{"formula": "hexagonal Tl2S (dithallium sulfide)", "sg": "P63/mmc", "xc": "HSE", "theoretical Eg^dir [eV]": 1.12, "expt.": "Tl2S (R-3): band gap 1.0 eV (approximate)"}
{"formula": "Cu2ZnSiTe4", "sg": "Pmn21", "xc": "r²SCAN+rVV10", "theoretical Eg^dir [eV]": 0.71, "expt.": "Cu2ZnSiTe4 (stannite, I-42m): band gap 1.47 eV (300 K, direct)"}
{"formula": "CoAlB3O7(OH)", "sg": "P-43m", "xc": "HSE", "theoretical Eg^dir [eV]": 4.69}
{"formula": "rhombohedral Lu2O3 (lutetium(III) oxide)", "sg": "R-3c", "xc": "r²SCAN", "theoretical Eg^dir [eV]": 4.60, "expt.": "Lu2O3 (Ia-3): band gap 5.5 eV (optical edge)"}
{"formula": "monoclinic Cs7(CN)Br6", "sg": "Cm", "xc": "HSE", "theoretical Eg^dir [eV]": 5.72}
{"formula": "ZnWN2", "sg": "R3m", "xc": "HSE", "theoretical Eg^dir [eV]": 2.53}
{"formula": "hexagonal silver zinc indium selenide (AgZn2InSe4)", "sg": "P63mc", "xc": "r²SCAN+rVV10", "theoretical Eg^dir [eV]": 0.98}
{"formula": "monoclinic As2TeS2", "sg": "Cc", "xc": "HSE", "theoretical Eg^dir [eV]": 0.97, "theoretical E_gap with SO coupling [eV]": 0.86}
{"formula": "Mn3MoO6", "sg": "R3", "xc": "HSE", "theoretical Eg^dir [eV]": 2.34, "density ρ [g cm⁻³]": 5.19, "signed distance to the hull of all other phases (positive above) [meV/atom]": 49}
{"formula": "orthorhombic potassium titanium nitride (K3Ti3N5)", "sg": "Cmc21", "xc": "HSE", "theoretical Eg^dir [eV]": 2.95, "density ρ [g cm⁻³]": 3.17, "signed distance to the hull of all other phases (positive above) [meV/atom]": 13}
{"formula": "CrPoBr", "sg": "P21/m", "xc": "HSE", "theoretical Eg^dir [eV]": 1.22}
{"formula": "cubic Rb4SiCl3", "sg": "I-43m", "xc": "HSE", "theoretical Eg^dir [eV]": 2.60}
{"formula": "monoclinic cobalt hafnium sulfide (CoHfS3)", "sg": "P21/m", "xc": "r²SCAN+rVV10", "theoretical Eg^dir [eV]": 1.01}
{"formula": "tetragonal copper magnesium oxide (CuMgO2)", "sg": "I41/amd", "xc": "r²SCAN+U", "theoretical Eg^dir [eV]": 2.31}
{"formula": "Ba3YInSb4", "sg": "Pnma", "xc": "r²SCAN", "theoretical Eg^dir [eV]": 0.26}
{"formula": "gamma-calcium orthosilicate", "sg": "Pnma", "xc": "HSE", "theoretical Eg^dir [eV]": 6.06}
{"formula": "monoclinic barium silver telluride (BaAgTe2)", "sg": "P21/c", "xc": "r²SCAN", "theoretical Eg^dir [eV]": 1.10}
{"formula": "trigonal manganese rhodium sulfide (Mn2Rh2S5)", "sg": "P3m1", "xc": "r²SCAN+rVV10", "theoretical Eg^dir [eV]": 0.33}
{"formula": "rhombohedral lithium magnesium bismuth telluride (LiMg2BiTe)", "sg": "R3m", "xc": "HSE", "theoretical Eg^dir [eV]": 1.55}
{"formula": "trigonal In6Si2O7", "sg": "P-3", "xc": "HSE", "theoretical Eg^dir [eV]": 1.00, "theoretical E_gap with SO coupling [eV]": 0.79}
{"formula": "rhombohedral Rb7InGe8Te12", "sg": "R3", "xc": "HSE", "theoretical Eg^dir [eV]": 1.59, "theoretical E_gap with SO coupling [eV]": 1.44}
{"formula": "infinite-layer CaCuO2", "xc": "HSE", "theoretical Eg^dir [eV]": 3.08, "density ρ [g cm⁻³]": 4.79, "signed distance to the hull of all other phases (positive above) [meV/atom]": 15}
{"formula": "Zn3InAlN4", "sg": "Pna21", "xc": "r²SCAN", "theoretical Eg^dir [eV]": 0.46}
{"formula": "tetragonal ordered Na0.5Li0.5GaTe2", "sg": "I-4", "xc": "r²SCANh", "theoretical Eg^dir [eV]": 2.61, "theoretical E_gap with SO coupling [eV]": 2.35, "density ρ [g cm⁻³]": 4.39, "signed distance to the hull of all other phases (positive above) [meV/atom]": 18}